Simulation summary

| Crystal | Symmetry | Case | observed | Theory | Calculated direct band gap [eV] |
|---|---|---|---|---|---|
| SnHfSi2O8 | #3 | under biaxial strain of +1% in the (010) plane | - | PBE | 3.243 |
| Y2MgO4 | #139 | - | - | HSE06@PBE | 4.973 |
| Al4As3P | #215 | - | - | B3LYP | 2.940 |
| TlNa3F6 | #225 | - | - | GW (G0W0@PBEsol) | 6.871 |
| Zn5Se2Te3 | #160 | - | - | r2SCAN | 1.043 |
| ideal beta-cristobalite SiO2 | - | under uniaxial strain of +3.6% in the [001] direction | unstrained SiO2 (P42/mnm): optical gap 8.75 eV (single crystal, 290 K, optical absorption threshold) | GW (G0W0@PBE) | 8.434 |
| Sn4AsF4Cl | #8 | - | - | PBE0@PBE | 1.713 |
| AlGaN2 | #156 | - | - | GW (G0W0@PBEsol) | 4.075 |
| cubic AlSb | - | under biaxial strain of -4.5% in the (001) plane | unstrained AlSb (F-43m): smallest direct gap 2.21 eV (298 K) | GW (G0W0@PBE) | 2.550 |
| BiSc2O4Cl | #123 | - | - | HSE06 | 3.650 |
| Al3PAs2 | #156 | lattice parameters set to Ga3PAs2 values | - | HSE06 | 3.113 |
| tetragonal TiBaO3 | #99 | under biaxial strain of -0.5% in the (001) plane | unstrained TiBaO3 (tetragonal, P4mm): smallest direct gap 3.05 eV (single crystal, 298 K, from k^2 extrapolation, optical absorption edge) | GW (G0W0@LDA) | 3.896 |
| ZnSiO3 | #12 | under uniaxial strain of -1.5% in the [010] direction | - | HSE06@PBE | 4.793 |
| Zn2Mg2Si4P3N5 | #1 | under uniaxial strain of +1% in the [100] direction | - | HSE06 | 2.853 |
| Zn8S4Te3Se | #156 | - | - | PBE | 0.462 |
| TiHf2S3Se3 | #8 | - | - | r²SCAN+D3(BJ) | 0.557 |